Computed values

When BaSr2Ti3O9 in P-3m1 (+0.8% uniaxial strain along [11-20]) is calculated with HSE06, the calculated smallest direct gap is 3.474 eV.
When triclinic AlAsSSe3 in P1, no. 1 is calculated with HISS+SOC, the calculated smallest direct gap is 2.640 eV.
We ran HSEsol on monoclinic Ag3P11 in Cm, no. 8 (at 1.5 GPa) and found that its calculated smallest direct gap is 1.849 eV.
We ran HSE06 on hexagonal NaInPH in P63mc, no. 186 and found that its calculated smallest direct gap is 2.354 eV.
We ran TM on cubic krypton in Fm-3m, no. 225 (at 4.5 GPa) and found that its calculated smallest direct gap is 7.726 eV. In experiments on Kr (solid, Fm-3m) at ambient pressure, the band gap is 11.7 eV (from Wannier series limit, n=2 and 3 lines, optical exciton series).
When trigonal YBiO3 in P-3m1, no. 164 is calculated with DD-r2SCANH, the calculated smallest direct gap is 3.816 eV. In experiments on YBiO3 (defective fluorite-type cubic, Fm-3m), the smallest direct gap is 3.6 eV (film, spectroscopic ellipsometry and optical transmission).
We ran HSE06 on zircon-type ScVO4 in I41/amd (-3% biaxial strain in the (110) plane) and found that its calculated smallest direct gap is 4.347 eV, its energy relative to the unstrained cell is 16.27 meV/atom and its mean in-plane stress, positive in tension is -7.398 GPa. In the lab, unstrained ScVO4 (I41/amd) shows an optical gap of 3.49 eV (77 K, lowest band of the luminescence excitation spectrum).
We ran evGW0@r2SCAN on Ag2InF5 in Cmcm (-1% biaxial strain in the (010) plane) and found that its calculated smallest direct gap is 4.341 eV.
When GeCl4 in I-42m (at 6 GPa) is calculated with M11, the calculated smallest direct gap is 10.39 eV.
We ran evGW@r2SCAN on trigonal Cs2PtC6N6 in P-31m, no. 162 and found that its calculated smallest direct gap is 10.36 eV.
When SbCl5 in P21/c is calculated with evGW@r2SCAN, the calculated smallest direct gap is 4.886 eV.
We ran mTASK on tetragonal LiLuCl4 in I41/a, no. 88 (+2.4% biaxial strain in the (100) plane) and found that its calculated smallest direct gap is 6.996 eV.